Calculated properties

Co3Cu2 (P3m1); PBEsol; N(E) within ~0.2 eV of EF: 0.844 states/eV per atom; spin polarisation near the Fermi level: -59.42 %; maximum local spin moment: 1.607 Bohr magnetons
Hf3TaTi4Si8 (Pm); PBEsol; mass density: 7.643 g/cc; mean nearest-neighbor separation: 2.505 Å; cell parameter a: 6.606 Å; cell length b: 3.684 Å; cell length c: 10.11 Å; interaxial angle β in the conventional cell: 90.23 degrees
ScAlB2N4 (Pm), [001] axis strained uniaxially by -2%; mBJ; calculated bandgap energy: 2.95 eV
GaAl2AsSb2 (P3m1); r2SCAN; hole eff. mass (directional harmonic avg.): 0.162 m_0
ordered Hf0.75Zr0.25O2 (I-42m); PBE; calculated minimum direct energy gap: 4.516 eV
MoReTe4 (P-6m2), under 3 GPa pressure; rev-vdW-DF2; cell parameter a: 3.513 Å; cell length c: 13.34 Å; mass density: 9.227 g/cc; mean nearest-neighbor separation: 2.705 Å; minimum first-shell distance around Te: 2.689 Å; first-shell Te bond distance (max.): 2.720 Å
AlTaO4 (aluminium tantalate) (Pbcn), +1% (001) biaxial strain, out-of-plane dimension fixed; PBEsol; calculated minimum direct energy gap: 3.313 eV
HfTiO4 (I-4m2); MACE-MPA-0 (machine-learned potential); formation energy per atom: -3.46 eV/atom [expt.: HfTiO4 (orthorhombic alpha-PbO2 type, disordered, Pbcn): formation enthalpy = -2034 kJ/mol (powder, 298 K, oxide-melt solution calorimetry with tabulated oxide enthalpies)]
ordered In0.75Ga0.25P (P-43m); PBE; atomic volume: 24.9 Å³/atom
ordered Ge0.25Si0.75O2 (C2), [010] axis strained uniaxially by -1.2%; AM05; calculated bandgap energy: 4.53 eV
YSc2AlN4 (P2/m); r2SCAN; calculated minimum direct energy gap: 0.693 eV
δ-titanium mononitride, biaxial ε∥ = +1.6%, (111) plane; PBE; atomic volume: 9.8 Å³/atom [expt.: unstrained TiN (Fm-3m): volume = 9.49 Å³/atom (diffraction)]
TaNbMoP3 (Amm2), [100] axis strained uniaxially by -2%; PET-MAD-S 1.6 (machine-learned potential); atomic volume: 15.2 Å³/atom
InTe (indium monotelluride) (C2/m), fixed InSe cell; PET-MAD-S 1.6+D3(BJ) (machine-learned potential); softest optical mode frequency at q = 0 (negative if unstable): 45.01 cm-1
RbAgCl2 (P-3m1); PBEsol; formation energy per atom: -1.14 eV/atom
InAlO3 (C2/m); r2SCAN (remark: doubtful: it includes the strain energy of another functional's geometry); formation energy per atom: -2.48 eV/atom
C54 titanium disilicide, [001] axis strained uniaxially by -2%; PBE; first-shell Si bond distance (max.): 2.805 Å; mean strain normal to the load axis: 0.309 %
hcp copper (P6_3/mmc), biaxial ε∥ = -1.6%, (0001) plane; GFN1-xTB (tight binding); E_strain: 2.744 meV/atom; average in-plane stress (σxx + σyy)/2 (tensile > 0): -2.023 GPa
cristobalite-like germanium diselenide (I-42d); PBEsol; hole eff. mass (directional harmonic avg.): 0.381 m_0
ordered Cd0.5Hg0.5Te (Pmn2_1); Stillinger-Weber (force field); bulk modulus: 42 GPa
LaYIn2O6 (P3m1), under 3 GPa pressure; mBJ; calculated bandgap energy: 3.14 eV
Y2MnCrO6 (P-6m2); MACE-MPA-0 (machine-learned potential); atomic volume: 13.0 Å³/atom
TaC (tantalum monocarbide) (P-6m2), fixed TaN cell; PBEsol; N(E) within ~0.2 eV of EF: 0.715 states/eV per atom; Fermi-surface average of vF: 4.189 10⁵ m/s; polarization-averaged intraband plasma energy: 5.981 eV; intraband plasma frequency ωp (E ∥ ab): 6.244 eV; c-axis unscreened plasma energy: 5.416 eV; directionally averaged resistivity–mean free path product: 6.566 10⁻¹⁶ Ω m² [expt.: unstrained TaC (Fm-3m): plasma energy = 7.9 eV (fit to optical phase data)]
GaAlNSb (Pmm2); PBEsol; N(E) within ~0.2 eV of EF: 0.309 states/eV per atom; Fermi-surface average of vF: 7.316 10⁵ m/s
HfSiC2 (P6_3mc), biaxial ε∥ = -0.8%, (0001) plane; PBEsol (remark: doubtful); average high-frequency dielectric constant: 13.69
vacancy-ordered double perovskite Cs2PdCl6 (Fm-3m); revPBE (remark: doubtful); hole eff. mass (directional harmonic avg.): 2.614 m_0
FeB2 (iron diboride) (Pnma), biaxial ε∥ = -2%, (010) plane; PET-OMat-S+D3(BJ) (machine-learned potential); softest optical mode frequency at q = 0 (negative if unstable): 259.2 cm-1
Ni5S8 (C2/m); PBEsol; N(E) within ~0.4 eV of EF: 0.577 states/eV per atom
MoTaW2 (Cmm2); WC; N(E) within ~0.2 eV of EF: 0.389 states/eV per atom; Fermi-surface average of vF: 7.393 10⁵ m/s
Sc4Ru2InAl (Pmmm); PBEsol; N(E) within ~0.2 eV of EF: 0.371 states/eV per atom
PtGe (F-43m), at 4 GPa; PET-OMat-S (machine-learned potential); stiffness matrix element C11: 116.6 GPa; stiffness matrix element C12: 119.2 GPa; stiffness matrix element C44: -7.87 GPa
YAlS3 (R-3c), at 2.5 GPa; PET-OMat-S (machine-learned potential); atomic volume: 19.1 Å³/atom